Simulation summary

| Crystal | Symmetry | System | Method | Remark | Result | experiment |
|---|---|---|---|---|---|---|
| rhombohedral AlCl3 | R-3, rhombohedral | - | rev-vdW-DF2 | - | mean atomic volume 22.3 A^3/atom | AlCl3 (C2/m): volume 22.09 Å³/atom (diffraction) |
| InSe2 | - | neutral vacant indium site in a sheet, supercell of 24 atoms, under indium-rich conditions | DFT (PBEsol) | - | ΔEf 3.20 eV | - |
| Zn2SiO4-V | - | manganese dopant on a silicon site, 1/4 substitution | r2SCAN-L | doubtful: it includes the strain energy of another functional's geometry | substitutional energy 3.63 eV | - |
| tetragonal Y5ScAl4 | P4/mmm, tetragonal | neutral vacant scandium site, 40-atom cell, μi = μi(pure element) | r2SCAN meta-GGA | - | ΔEf 1.64 eV | - |
| tetragonal CaMgYZn(110) slab | P4mm, tetragonal | t_film = 12.6 Å | r2SCAN meta-GGA | - | E_vac − EF 3.15 eV | - |
| monoclinic BaCaGeS4 | P2_1/m, monoclinic | nitrogen dopant on a sulfur site (site 1 of 3), 1/16 substitution | r2SCAN meta-GGA | - | calculated ε(lowest unoccupied) − ε(highest occupied) 1.119 eV | - |
| orthorhombic CsRbTe3(110) slab | Cmc2_1, orthorhombic | t_film = 6.8 Å | TASK | - | electron affinity 2.00 eV | - |
| trigonal SrRh2O6(11-20) slab | P-31m, trigonal | t_film = 10.4 Å | r2SCAN meta-GGA | - | E_vac − E_VBM 5.82 eV | - |
| monoclinic SrGeV2O8(100) slab | C2/m, monoclinic | t_film = 12.6 Å | DFT (PBEsol) | - | calculated band gap 1.10 eV | - |
| tetragonal CdBe2HgTe4 | I-42m, tetragonal | - | vdW-DF2 | - | polycrystalline transverse sound velocity 1.800 km s⁻¹; θD^el 189.6 K | - |
| V3Rh7 | - | (100)-cut slab, ≈13-Å-thick layer, film plane {110} in the underlying cubic frame | DFT (PBEsol) | - | electronic density of states near the Fermi level (within about 0.2 eV) 0.935 states/eV per atom | - |
| monoclinic MgZn3Se2Te2 | Cm, monoclinic | - | DFT (PBEsol) | - | shear modulus (VRH average) 20.83 GPa; Young's modulus (Voigt–Reuss–Hill average) 54.95 GPa; polycrystalline Poisson's ratio ν (Hill average) 0.319 | - |
| monoclinic ZnTiNb2O8 | P2, monoclinic | neutral antisite titanium on the niobium sublattice (4-fold site), 24-atom supercell | DFT (PBEsol) | - | total spin magnetic moment of the cell 1 Bohr magnetons | - |
| monoclinic LiAuS2 | C2/m, monoclinic | - | HSE06 hybrid DFT | - | calculated band gap 0.67 eV | - |
| Al2BAs3 | I-4m2 | neutral B vacancy, 30-atom cell | r2SCAN meta-GGA | - | average displacement of first-nearest-neighbor atoms away from the defect site 0.127 Å; maximum host-atom displacement Δr_max 0.208 Å | - |
| tetragonal Ta4Pt | I4/m, tetragonal | palladium dopant on a platinum site, 1/5 substitution | DFT-LDA | doubtful: it includes the strain energy of another functional's geometry | substitutional energy 0.85 eV | - |